Calculated properties

| compound | space group | functional | remark | result | measured |
|---|---|---|---|---|---|
| bismuth chromite | #167 | PET-OMat-S (machine-learned potential) | not the ground state | lowest optical phonon at the zone centre (negative if imaginary) -134.4 cm⁻¹ | - |
| NiSi2 | Fm-3m | r2SCAN+rVV10 | - | density of states within about 0.2 eV of the Fermi level 0.272 states/eV per atom; mean Fermi velocity 6.597 10⁵ m/s; Drude plasma energy (mean over directions) 5.361 eV; resistivity times mean free path, ρλ (mean over directions) 13.77 10⁻¹⁶ Ω m² | plasma energy = 4.6 eV |